Calculated properties

K2GaH5 (P4/mmm) / BLYP (remark: doubtful: it includes the strain energy of another functional's geometry) / formation enthalpy -0.1 eV atom⁻¹
Au4PtBa (Cmmm), at p = 1 GPa / optB88-vdW / volume per atom 22 A^3/atom
Al2Ga2NSb3 (R3m) / DFT (PBEsol) (remark: without LO-TO splitting) / highest-frequency Γ mode without LO–TO splitting 691 cm^-1
chalcopyrite AlCuS2 / r2SCAN meta-GGA (remark: without LO-TO splitting) / highest-frequency Γ mode without LO–TO splitting 442 cm^-1 [observed: highest zone-centre phonon 446 cm⁻¹ (single crystal, 300 K, Raman scattering)]
In2AlB2As5 (Cm) / HSE06 hybrid DFT / computed electronic band gap 0.9 eV
SrIrRhS6 (P312) / HISS (remark: doubtful: it relaxed to a cell whose proportions differ from the given one's by over 8%) / volume per atom 20 A^3/atom
RuTiSi2 (Pmn21) / HSE06 hybrid DFT (remark: doubtful: it includes the strain energy of another functional's geometry) / formation enthalpy -0.7 eV atom⁻¹
AgCa2Si (Fm-3m) / r2SCAN+SOC / DOS within ~0.2 eV of E_F 0.397 states/eV per atom / mean magnitude of the group velocity on the Fermi surface 5.485 10⁵ m/s
BeCu2SnTe4 (I-4), -2.4% uniaxial strain along [100], other dimensions held / HSE06 hybrid DFT / computed electronic band gap 0.8 eV
Ge2Te5 (C2/m) / HSE06 hybrid DFT / computed electronic band gap 0.4 eV
BiRbFr2H3F3 (Fmm2) / HSE06 hybrid DFT / computed electronic band gap 2.9 eV
MgZn2O3 (P3m1), +1.5% biaxial strain in the (0001) plane / rigid-ion Morse (force field) / volume per atom 12 A^3/atom